Computed values

With LDA, we obtain for SrLa$_2$FeO$_6$ (R$\bar{3}$) a computed E$_g$ of 0.00 eV.
Calculations on ordered Ge$_{0.25}$Si$_{0.75}$O$_2$ (Pmmm) with r2SCAN0 yield a computed E$_g$ of 7.36 eV.
Calculations on EuSrTi$_2$O$_6$ (I$\bar{4}$2m) (+2% biaxial strain in (100), no Poisson relaxation) with PBEsol yield a computed E$_g$ of 0.00 eV.
With PBEsol, we obtain for natisite-type Li$_2$TiGeO$_5$ a computed E$_g$ of 3.59 eV.
Calculations on Ta$_2$IrCo$_5$ (Amm2) (-3.6% equibiaxial strain in (010)) with WC yield a computed E$_g$ of 0.00 eV.
Calculations on Fe3Co4PtNi4 (Pmm2) with r2SCAN yield a computed E$_g$ of 0.00 eV.
With HSE06@PBE, we obtain for a two-dimensional structure of GaTe a computed E$_g$ of 2.01 eV.
As measured, SnSe2 (1T layered hexagonal (trigonal), P-3m1) at ambient pressure has a band gap of 1.21 eV (77.6 K, scanning tunneling spectroscopy). With LDA, we obtain for 1T-SnSe$_2$ (pressure: 4 GPa) a computed E$_g$ of 0.00 eV.